DFT (PBEsol) gives R8 Si (space group R-3) (+2% biaxial strain in the (0001) plane, other dimensions held) (remark: without LO-TO splitting) a highest phonon wavenumber at q = 0 (without LO–TO splitting) of 457 1/cm. When unstrained Si (diamond, Fd-3m) is measured, the highest zone-centre phonon is 521 cm⁻¹ (Raman scattering). EAM (force field) gives tetragonal Mg<sub>3</sub>PdCu<sub>8</sub> (space group P-4m2) (remark: without LO-TO splitting) a highest phonon wavenumber at q = 0 (without LO–TO splitting) of 315 1/cm. PET-OMAD-S (machine-learned potential) predicts that cubic tungstia (space group Pm-3m) (under uniaxial strain of -3% in the [110] direction) (remark: without LO-TO splitting) has a highest phonon wavenumber at q = 0 (without LO–TO splitting) of 634 1/cm. rigid-ion Morse (force field) predicts that tetragonal barium metatitanate (space group P4mm) (under uniaxial strain of +0.5% in the [001] direction) (remark: doubtful; without LO-TO splitting) has a highest phonon wavenumber at q = 0 (without LO–TO splitting) of 644 1/cm. As measured, unstrained BaTiO3 (P4mm) has a highest zone-centre phonon of 515 cm⁻¹ (single crystal, Raman). MACE-MPA-0 (machine-learned potential) gives Co4TiZrSi4 (space group C2/m) (remark: without LO-TO splitting) a highest phonon wavenumber at q = 0 (without LO–TO splitting) of 473 1/cm. MACE-MPA-0 (machine-learned potential) predicts that tetragonal Sr<sub>2</sub>NbZrO<sub>6</sub> (space group P4/mmm) (remark: without LO-TO splitting) has a highest phonon wavenumber at q = 0 (without LO–TO splitting) of 667 1/cm. vdW-DF-cx gives trigonal Cu<sub>2</sub>GaScO<sub>4</sub> (space group P-3m1) (remark: without LO-TO splitting) a highest phonon wavenumber at q = 0 (without LO–TO splitting) of 737 1/cm. DFT (LDA) gives tetragonal AgAl<sub>3</sub> (space group P4/mmm) (remark: without LO-TO splitting) a highest phonon wavenumber at q = 0 (without LO–TO splitting) of 292 1/cm. RPBE predicts that wurtzite BP (space group P63mc) (remark: without LO-TO splitting) has a highest phonon wavenumber at q = 0 (without LO–TO splitting) of 808 1/cm. In experiments on BP (zinc blende, F-43m), the highest zone-centre phonon is 794 cm⁻¹ (300 K, Raman scattering). DFT (PBE) gives tetragonal HfCu<sub>2</sub>Al (space group P4mm) (remark: without LO-TO splitting) a highest phonon wavenumber at q = 0 (without LO–TO splitting) of 281 1/cm. PET-OMat-S (machine-learned potential) predicts that orthorhombic MnNbO<sub>4</sub> (space group Cmmm) (remark: not the ground state; without LO-TO splitting) has a highest phonon wavenumber at q = 0 (without LO–TO splitting) of 737 1/cm. DFT (PBEsol) gives GaAlAs2 (space group P3m1) (remark: without LO-TO splitting) a highest phonon wavenumber at q = 0 (without LO–TO splitting) of 354 1/cm. MACE-MPA-0 (machine-learned potential) predicts that trigonal VSiC<sub>2</sub> (space group P3m1) (remark: without LO-TO splitting) has a highest phonon wavenumber at q = 0 (without LO–TO splitting) of 619 1/cm. DFT (PBEsol) predicts that tetragonal ordered Mg<sub>0.5</sub>Cd<sub>0.5</sub>Te (space group P-4m2) (remark: without LO-TO splitting) has a highest phonon wavenumber at q = 0 (without LO–TO splitting) of 255 1/cm. rigid-ion Morse (force field) gives ZnSnO3 (space group R32) (remark: without LO-TO splitting) a highest phonon wavenumber at q = 0 (without LO–TO splitting) of 771 1/cm. MACE-MPA-0 (machine-learned potential) predicts that wurtzite gallium monoarsenide (space group P6<sub>3</sub>mc) (under uniaxial strain of +2.4% in the [0001] direction) (remark: without LO-TO splitting) has a highest phonon wavenumber at q = 0 (without LO–TO splitting) of 242 1/cm. Measurements on GaAs (P63mc) find a highest zone-centre phonon of 267 cm⁻¹ (nanostructure, Raman scattering at room temperature). PET-MAD-S 1.6+D3(BJ) (machine-learned potential) predicts that trigonal ordered In<sub>0.875</sub>Ga<sub>0.125</sub>Te<sub>0.125</sub>Se<sub>0.875</sub> (space group P3m1) (remark: without LO-TO splitting) has a highest phonon wavenumber at q = 0 (without LO–TO splitting) of 256 1/cm. DFT (r2SCAN) gives cubic MnLi (space group Pm-3m) (constrained to the MnV lattice) (remark: without LO-TO splitting) a highest phonon wavenumber at q = 0 (without LO–TO splitting) of 502 1/cm. GFN1-xTB (tight binding) predicts that monoclinic SnSi<sub>11</sub> (space group Cm) (remark: without LO-TO splitting) has a highest phonon wavenumber at q = 0 (without LO–TO splitting) of 494 1/cm. MACE-MPA-0 (machine-learned potential) gives PtAl4 (space group I4/m) (remark: without LO-TO splitting) a highest phonon wavenumber at q = 0 (without LO–TO splitting) of 309 1/cm. DFT (PBE) gives spinel trisilicon tetranitride (biaxial ε<sub>∥</sub> = -1%, (001) plane) (remark: without LO-TO splitting) a highest phonon wavenumber at q = 0 (without LO–TO splitting) of 953 1/cm. Experimentally, unstrained Si3N4 (P63/m) has a highest zone-centre phonon of 1047 cm⁻¹ (Raman). DFT (PBEsol) gives AgAlTe2 (space group P-3m1) (+1.5% biaxial strain in the (0001) plane) (remark: without LO-TO splitting) a highest phonon wavenumber at q = 0 (without LO–TO splitting) of 271 1/cm. DFT (PBEsol) gives tetragonal hafnium(IV) oxide (under +3% shear between [001] and [100]) (remark: without LO-TO splitting) a highest phonon wavenumber at q = 0 (without LO–TO splitting) of 676 1/cm. In experiments on unstrained HfO2 (monoclinic, P21/c), the highest zone-centre phonon is 774 cm⁻¹ (highest Raman-active mode, Raman spectroscopy). SevenNet-l3i5 (machine-learned potential) gives Zr4AlN3 (space group P63/mmc) (remark: without LO-TO splitting) a highest phonon wavenumber at q = 0 (without LO–TO splitting) of 463 1/cm.